{"compound": "ordered Sn₀.₅Ge₁.₅SiN₄", "space_group": "No. 5", "method": "DFT (PBEsol)", "lattice constant a [Å]": 9.555, "lattice constant b [Å]": 6.878, "lattice constant c [Å]": 6.688, "density [g/cm³]": 5.312, "mean distance to the nearest neighbour [Å]": 1.782, "β of the conventional cell [°]": 134.1}
{"compound": "Ca₂ScNbO₆", "space_group": "No. 123", "system": "at p = 1.5 GPa", "method": "DFT (PBEsol)", "lattice constant a [Å]": 3.973, "lattice constant c [Å]": 8.001, "density [g/cm³]": 4.128, "mean distance to the nearest neighbour [Å]": 2.093, "shortest distance from Sc to its first shell of neighbours [Å]": 1.987, "longest distance from Sc to its first shell of neighbours [Å]": 2.068}
{"compound": "Zr₂TiVSi₄", "space_group": "No. 25", "system": "at p = 6 GPa", "method": "r2SCAN meta-GGA", "lattice constant a [Å]": 3.591, "lattice constant b [Å]": 7.316, "lattice constant c [Å]": 4.745, "density [g/cm³]": 5.243, "mean distance to the nearest neighbour [Å]": 2.544, "shortest distance from V to its first shell of neighbours [Å]": 2.474}
{"compound": "YNiO₃", "space_group": "No. 221", "system": "at p = 3 GPa", "method": "DFT (PBEsol)", "lattice constant a [Å]": 3.677, "density [g/cm³]": 6.531, "mean distance to the nearest neighbour [Å]": 1.991, "mean distance from the Y site to its 12 nearest neighbours [Å]": 2.600}
{"compound": "SiC3", "space_group": "R3m", "system": "+0.75% biaxial strain in the (0001) plane", "method": "DFT (PBEsol)", "lattice constant a [Å]": 2.842, "lattice constant c [Å]": 14.01, "density [g/cm³]": 3.260, "mean distance to the nearest neighbour [Å]": 1.645, "shortest distance from Si to its first shell of neighbours [Å]": 1.796, "longest distance from Si to its first shell of neighbours [Å]": 1.889}
{"compound": "CoNiGeSi", "space_group": "Pmn21", "system": "-1.2% uniaxial strain along [010]", "method": "DFT-LDA", "lattice constant a [Å]": 3.242, "lattice constant b [Å]": 5.147, "lattice constant c [Å]": 5.735, "density [g/cm³]": 7.578, "mean distance to the nearest neighbour [Å]": 2.261, "shortest distance from Ge to its first shell of neighbours [Å]": 2.300}
{"compound": "VCo4Ge2", "space_group": "P42/mnm", "method": "DFT (PBE)", "lattice constant a [Å]": 6.836, "lattice constant c [Å]": 3.839}
{"compound": "LiAgO₂", "space_group": "No. 12", "system": "at p = 10 GPa", "method": "DFT (PBEsol)", "lattice constant a [Å]": 5.471, "lattice constant b [Å]": 2.889, "lattice constant c [Å]": 5.699, "density [g/cm³]": 6.320, "mean distance to the nearest neighbour [Å]": 1.980, "mean distance from the Ag site to its 4 nearest neighbours [Å]": 1.990}
{"compound": "MgCd₂Te₃", "space_group": "No. 156", "method": "DFT (PBEsol)", "lattice constant a [Å]": 4.584, "lattice constant c [Å]": 22.38, "density [g/cm³]": 5.153, "mean distance to the nearest neighbour [Å]": 2.800, "shortest distance from Mg to its first shell of neighbours [Å]": 2.789, "longest distance from Mg to its first shell of neighbours [Å]": 2.790}
{"compound": "Eu₂PtGa₁₀", "space_group": "No. 139", "method": "PBE+U", "lattice constant a [Å]": 4.417, "lattice constant c [Å]": 27.31}
{"compound": "PrBi₂O₄I", "space_group": "No. 123", "system": "at p = 8 GPa", "method": "DFT (PBEsol)", "lattice constant a [Å]": 3.899, "lattice constant c [Å]": 8.819, "density [g/cm³]": 9.285, "mean distance to the nearest neighbour [Å]": 2.393, "shortest distance from Bi to its first shell of neighbours [Å]": 2.230, "longest distance from Bi to its first shell of neighbours [Å]": 2.230, "lab value": "PrBi2O4I (P4/mmm) at ambient pressure: a = 3.969, c = 9.619 Å (diffraction)"}
{"compound": "CdSeO3", "space_group": "Pnma", "method": "DFT (PBEsol)", "lattice constant a [Å]": 6.269, "lattice constant b [Å]": 8.060, "lattice constant c [Å]": 5.313, "density [g/cm³]": 5.923, "mean distance to the nearest neighbour [Å]": 1.840, "shortest distance from Se to its first shell of neighbours [Å]": 1.726, "lab value": "a = 6.277, b = 8.085, c = 5.294 Å (298 K, diffraction, on the paper's own axes)"}
{"compound": "Ru₃Rh", "space_group": "No. 221", "method": "DFT (PBEsol)", "lattice constant a [Å]": 3.769, "density [g/cm³]": 12.60, "mean distance to the nearest neighbour [Å]": 2.665}
{"compound": "Ba₂SrTi₃O₉", "space_group": "No. 156", "method": "DFT (PBE)", "lattice constant a [Å]": 5.693, "lattice constant c [Å]": 7.013, "density [g/cm³]": 5.483, "mean distance to the nearest neighbour [Å]": 2.056, "shortest distance from Ti to its first shell of neighbours [Å]": 1.875, "longest distance from Ti to its first shell of neighbours [Å]": 1.888}
{"compound": "AlBN2", "space_group": "P-6m2", "system": "at 3 GPa", "method": "PBE+D3(BJ)", "lattice constant a [Å]": 2.857, "lattice constant c [Å]": 6.304, "density [g/cm³]": 2.451, "mean distance to the nearest neighbour [Å]": 1.650, "shortest distance from Al to its first shell of neighbours [Å]": 1.650, "longest distance from Al to its first shell of neighbours [Å]": 1.650}
{"compound": "WTiMo₂Te₈", "space_group": "No. 25", "system": "uniaxial [100] strain of +1.5%", "method": "rev-vdW-DF2", "lattice constant a [Å]": 3.622, "lattice constant b [Å]": 13.73, "lattice constant c [Å]": 6.198, "density [g/cm³]": 7.777, "mean distance to the nearest neighbour [Å]": 2.741, "shortest distance from Ti to its first shell of neighbours [Å]": 2.751}
{"compound": "Mo₂Ni₃Sn", "space_group": "No. 194", "method": "DFT (PBE)", "lattice constant a [Å]": 4.911, "lattice constant c [Å]": 7.919}
{"compound": "ordered W₀.₂₅Mo₀.₇₅", "space_group": "No. 10", "method": "DFT (PBEsol)", "lattice constant a [Å]": 2.716, "lattice constant b [Å]": 4.442, "lattice constant c [Å]": 5.199, "density [g/cm³]": 12.68, "mean distance to the nearest neighbour [Å]": 2.714, "β of the conventional cell [°]": 100.0}
{"compound": "CaAgNiP2", "space_group": "I-4m2", "method": "DFT (PBEsol)", "lattice constant a [Å]": 4.034, "lattice constant c [Å]": 9.802, "density [g/cm³]": 5.593, "mean distance to the nearest neighbour [Å]": 2.468}
{"compound": "Ga3NO3", "space_group": "R-3m", "system": "-1% uniaxial strain along [11-20]", "method": "DFT (PBE)", "lattice constant a [Å]": 5.928, "lattice constant c [Å]": 14.80, "density [g/cm³]": 6.039, "mean distance to the nearest neighbour [Å]": 1.941, "shortest distance from O to its first shell of neighbours [Å]": 1.929, "longest distance from O to its first shell of neighbours [Å]": 2.117}
{"compound": "Pb₂NbZrO₆", "space_group": "No. 123", "system": "-1.5% (001) biaxial strain", "method": "DFT (PBE)", "lattice constant a [Å]": 4.074, "lattice constant c [Å]": 8.368, "density [g/cm³]": 8.305, "mean distance to the nearest neighbour [Å]": 2.206, "shortest distance from O to its first shell of neighbours [Å]": 2.037, "longest distance from O to its first shell of neighbours [Å]": 2.145}
{"compound": "MgCu₂TiO₄", "space_group": "No. 12", "system": "+2% (100) biaxial strain", "method": "DFT (PBE)", "lattice constant a [Å]": 11.53, "lattice constant b [Å]": 3.122, "lattice constant c [Å]": 5.438, "density [g/cm³]": 4.530, "mean distance to the nearest neighbour [Å]": 1.891, "shortest distance from O to its first shell of neighbours [Å]": 1.842}
{"compound": "Ba2SrSi6", "space_group": "P-3m1", "method": "DFT (PBEsol)", "lattice constant a [Å]": 4.021, "lattice constant c [Å]": 15.43, "density [g/cm³]": 4.080, "mean distance to the nearest neighbour [Å]": 2.683}
{"compound": "Ga₅AlP₆", "space_group": "No. 6", "method": "DFT (PBEsol)", "lattice constant a [Å]": 6.663, "lattice constant b [Å]": 3.850, "lattice constant c [Å]": 9.425, "density [g/cm³]": 3.856, "mean distance to the nearest neighbour [Å]": 2.355, "β of the conventional cell [°]": 90.02}
{"compound": "ordered AlP₀.₂₅As₀.₃₇₅Sb₀.₃₇₅", "space_group": "No. 156", "system": "uniaxial [0001] strain of +2.4%", "method": "r2SCAN meta-GGA", "lattice constant a [Å]": 4.080, "lattice constant c [Å]": 27.72, "density [g/cm³]": 3.606, "mean distance to the nearest neighbour [Å]": 2.500, "shortest distance from Al to its first shell of neighbours [Å]": 2.409, "longest distance from Al to its first shell of neighbours [Å]": 2.710}
{"compound": "cubic SnO₂", "space_group": "No. 205", "system": "at p = 6 GPa", "method": "DFT (PBE)", "lattice constant a [Å]": 5.108, "density [g/cm³]": 7.512, "mean distance to the nearest neighbour [Å]": 2.086, "shortest distance from O to its first shell of neighbours [Å]": 2.086, "longest distance from O to its first shell of neighbours [Å]": 2.086, "change in volume [%]": -2.829, "lab value": "SnO2 (cassiterite, P42/mnm) at ambient pressure: density = 7 g/cm³ (synthetic)"}
{"compound": "SnPbGe₂Si₁₆", "space_group": "No. 6", "system": "+1.5% (001) biaxial strain", "method": "DFT (PBE)", "lattice constant a [Å]": 6.933, "lattice constant b [Å]": 4.063, "lattice constant c [Å]": 16.32, "density [g/cm³]": 3.357, "mean distance to the nearest neighbour [Å]": 2.401, "shortest distance from Ge to its first shell of neighbours [Å]": 2.430}
{"compound": "Ge2V3O8", "space_group": "P21/c", "method": "PBE+U", "lattice constant a [Å]": 5.937, "lattice constant b [Å]": 5.038, "lattice constant c [Å]": 10.55, "β of the conventional cell [°]": 93.20}
{"compound": "karrooite (MgTi₂O₅)", "system": "+3% (001) biaxial strain", "method": "DFT (PBE)", "lattice constant a [Å]": 3.867, "lattice constant b [Å]": 10.11, "lattice constant c [Å]": 9.907, "density [g/cm³]": 3.431, "mean distance to the nearest neighbour [Å]": 1.934, "shortest distance from Ti to its first shell of neighbours [Å]": 1.844, "lab value": "MgTi2O5 (Cmcm): a = 3.739, b = 9.719, c = 10.016 Å (powder XRD, on the paper's own axes); unstrained MgTi2O5 (Cmcm): density = 3.58 g/cm³"}
{"compound": "MnCoPd₂", "space_group": "No. 47", "system": "uniaxial [001] strain of +0.5%", "method": "DFT (PBE)", "lattice constant a [Å]": 2.769, "lattice constant b [Å]": 3.720, "lattice constant c [Å]": 5.490, "density [g/cm³]": 9.593, "mean distance to the nearest neighbour [Å]": 2.686, "shortest distance from Mn to its first shell of neighbours [Å]": 2.711}
{"compound": "ordered W₀.₅Mo₀.₅N", "space_group": "No. 44", "system": "uniaxial [010] strain of +0.5%", "method": "DFT (PBEsol)", "lattice constant a [Å]": 2.828, "lattice constant b [Å]": 11.44, "lattice constant c [Å]": 4.900, "density [g/cm³]": 12.90, "mean distance to the nearest neighbour [Å]": 2.166, "shortest distance from N to its first shell of neighbours [Å]": 2.162}
{"compound": "In4S5Se", "space_group": "C2", "system": "+1.6% biaxial strain in the (010) plane", "method": "DFT (PBE)", "lattice constant a [Å]": 11.84, "lattice constant b [Å]": 6.585, "lattice constant c [Å]": 7.319, "density [g/cm³]": 4.877, "mean distance to the nearest neighbour [Å]": 2.601, "shortest distance from Se to its first shell of neighbours [Å]": 2.745}